Computed values

## arsenic triselenide in C2/m, Na_As (6-fold site), 1 in every 12 substituted
LDA results
calculated largest eigenvalue gap in the neighborhood of the Fermi level: 0.741 eV
calculated HOMO-LUMO gap: 0.000 eV
measured: undoped As2Se3 (amorphous): optical gap 1.76 eV (Tauc plot)

## W3MoS6Se2 in P-6m2, V_W⁰ (next to 6 S), 36 atoms per supercell
HSE06 results
calculated largest eigenvalue gap in the neighborhood of the Fermi level: 0.922 eV
calculated HOMO-LUMO gap: 0.922 eV

## BaLa2O4 in Fd-3m, Sr_Ba, 1 in every 4 substituted
GW (G0W0@r2SCAN) results
calculated largest eigenvalue gap in the neighborhood of the Fermi level: 4.835 eV
calculated HOMO-LUMO gap: 4.835 eV

## ZnGeO3 in Pnma
r2SCAN0 results
calculated largest eigenvalue gap in the neighborhood of the Fermi level: 5.541 eV
calculated HOMO-LUMO gap: 5.541 eV

## cesium tetrachloroaluminate in Pnma, V_Cl⁰ (site 1 of 3), 24 atoms per supercell
GW (G0W0@r2SCAN) results
remark: doubtful
calculated largest eigenvalue gap in the neighborhood of the Fermi level: 4.149 eV

## Ba2BiNbO6 in R-3
DD-RSH-CAM results
calculated largest eigenvalue gap in the neighborhood of the Fermi level: 3.823 eV
calculated HOMO-LUMO gap: 3.823 eV
measured: Ba2BiNbO6 (double perovskite, R-3): band gap 2.8 eV (film, 300 K, UV-vis-NIR absorption)

## Bi12SnO20 in I23, P substituting for O (3-fold site), 1 in 20
HSE06 results
remark: doubtful
calculated largest eigenvalue gap in the neighborhood of the Fermi level: 1.362 eV
measured: undoped Bi12SnO20 (I23): band gap 2.86 eV (powder, 295 K, diffuse reflectance)

## HgZn3Te4 in Pmm2, Bi substituting for Zn (site 1 of 2), 1 in 12
WC results
calculated largest eigenvalue gap in the neighborhood of the Fermi level: 0.804 eV
calculated HOMO-LUMO gap: 0.000 eV

## ZrBr2I2 in P-1
PBE0 results
calculated largest eigenvalue gap in the neighborhood of the Fermi level: 3.627 eV
calculated HOMO-LUMO gap: 3.627 eV

## Rb2K4SbBi in P-6m2
HSE06 results
calculated largest eigenvalue gap in the neighborhood of the Fermi level: 0.506 eV
calculated HOMO-LUMO gap: 0.506 eV

## W2SnS4Se2, atomically thin sheet
PBEsol results
calculated largest eigenvalue gap in the neighborhood of the Fermi level: 0.326 eV
calculated HOMO-LUMO gap: 0.326 eV

## In2Ga3AlN6 in R3, P substituting for N (site 4 of 4), 1 in 12
PBEsol results
calculated largest eigenvalue gap in the neighborhood of the Fermi level: 0.972 eV
calculated HOMO-LUMO gap: 0.972 eV

## Mg3CdSn2O6 in Pm
sX-LDA results
calculated largest eigenvalue gap in the neighborhood of the Fermi level: 1.742 eV
calculated HOMO-LUMO gap: 1.742 eV

## Ga2Al2NP3 in R3m
r2SCAN+D3(BJ) results
calculated largest eigenvalue gap in the neighborhood of the Fermi level: 0.440 eV
calculated HOMO-LUMO gap: 0.440 eV

## Al3As2Sb in Pm, neutral As vacancy (site 4 of 4), 48-atom cell
r2SCAN results
calculated largest eigenvalue gap in the neighborhood of the Fermi level: 0.328 eV
calculated HOMO-LUMO gap: 0.328 eV

## Sr4In8O15N in Pm
r2SCANh results
calculated largest eigenvalue gap in the neighborhood of the Fermi level: 2.162 eV
calculated HOMO-LUMO gap: 2.162 eV
maximum atom-resolved spin moment: 0.769 μB

## Cd3ZnSe2Te2 in Pm, I_Se (next to 3 Cd and 1 Zn), 1 in every 8 substituted
LDA results
calculated largest eigenvalue gap in the neighborhood of the Fermi level: 0.264 eV
calculated HOMO-LUMO gap: 0.000 eV

## AsSeCl, V_Cl⁰ in a sheet, 36 atoms per supercell
HSE06 results
calculated largest eigenvalue gap in the neighborhood of the Fermi level: 1.242 eV
maximum atom-resolved spin moment: 0.088 μB

## titanium dibromide in C2/m, V_Br⁰ (site 2 of 2), 36 atoms per supercell
HISS results
remark: doubtful: the cells may be in different spin or electronic states, so their differences needn't come from the stated change
calculated largest eigenvalue gap in the neighborhood of the Fermi level: 1.952 eV

## titanium trisulfide in P2_1/m, Ga_Ti, 1 in every 8 substituted
HSE06+D3(BJ) results
remark: doubtful: a hybrid seldom loses a moment, so this one has probably kept a false state from its start
calculated largest eigenvalue gap in the neighborhood of the Fermi level: 0.936 eV
calculated HOMO-LUMO gap: 0.000 eV
net spin magnetisation per cell: 0.000 μB
maximum atom-resolved spin moment: 0.000 μB
measured: undoped TiS3 (P21/m): band gap 0.9 eV (77 K, photocurrent spectroscopy)

## rhombohedral BiAlO3
HISS results
calculated largest eigenvalue gap in the neighborhood of the Fermi level: 4.805 eV
calculated HOMO-LUMO gap: 4.805 eV

## Ba3Ti2MnO9 in P-3m1
HSE06 results
calculated largest eigenvalue gap in the neighborhood of the Fermi level: 2.711 eV
calculated HOMO-LUMO gap: 2.711 eV
maximum atom-resolved spin moment: 2.959 μB

## CaTiGeO5 in C2/c, In_Ti, 1 in every 4 substituted
HSE06 results
calculated largest eigenvalue gap in the neighborhood of the Fermi level: 3.827 eV
calculated HOMO-LUMO gap: 0.191 eV
net spin magnetisation per cell: 1 μB
maximum atom-resolved spin moment: 0.317 μB

## LaH2Cl, V_La⁰ in a sheet, 72 atoms per supercell
HSE12s results
remark: doubtful: the cell's symmetry or starting geometry may have kept it from a lower structure
calculated largest eigenvalue gap in the neighborhood of the Fermi level: 1.217 eV
calculated HOMO-LUMO gap: 0.749 eV

## cubic Hf3N4 in I-43d
LDA results
calculated largest eigenvalue gap in the neighborhood of the Fermi level: 0.989 eV
calculated HOMO-LUMO gap: 0.989 eV
measured: band gap 1.8 eV (cubic (c-Hf3N4))

## Pb2STe in P-1, Te_Pb⁰ (next to 2 S and 4 Te), 32 atoms per supercell
HSE06 results
calculated largest eigenvalue gap in the neighborhood of the Fermi level: 0.670 eV
calculated HOMO-LUMO gap: 0.670 eV

## YFBr2, atomically thin sheet
HSE12s results
calculated largest eigenvalue gap in the neighborhood of the Fermi level: 5.127 eV
calculated HOMO-LUMO gap: 5.127 eV

## CuPN2 in I-42d, Ge substituting for N, 12.5% Ge
HSE06 results
calculated largest eigenvalue gap in the neighborhood of the Fermi level: 1.224 eV
calculated HOMO-LUMO gap: 0.000 eV

## Sr3SiO in Imma
r2SCAN+D3(BJ)-ATM results
calculated largest eigenvalue gap in the neighborhood of the Fermi level: 0.399 eV
calculated HOMO-LUMO gap: 0.399 eV
measured: Sr3SiO (Pnma): optical gap 0.84 eV (from a Tauc plot for a direct gap, at room temperature, by diffuse reflectance, on a pressed powder)

## Pb2Bi2S3Po2 in P-3m1, H_i⁰, 36 atoms per supercell
DSH results
remark: doubtful: the cell's symmetry or starting geometry may have kept it from a lower structure
calculated largest eigenvalue gap in the neighborhood of the Fermi level: 0.319 eV
calculated HOMO-LUMO gap: 0.319 eV
net spin magnetisation per cell: 1 μB
maximum atom-resolved spin moment: 0.590 μB

## Mg2GaSbN4 in Pmn2_1
PBEsol+U results
calculated largest eigenvalue gap in the neighborhood of the Fermi level: 1.355 eV
calculated HOMO-LUMO gap: 1.355 eV

## MnAlF5 in Cmcm, Ga_Al, 1 in every 6 substituted
evGW@r2SCAN results
calculated largest eigenvalue gap in the neighborhood of the Fermi level: 8.925 eV
calculated HOMO-LUMO gap: 8.925 eV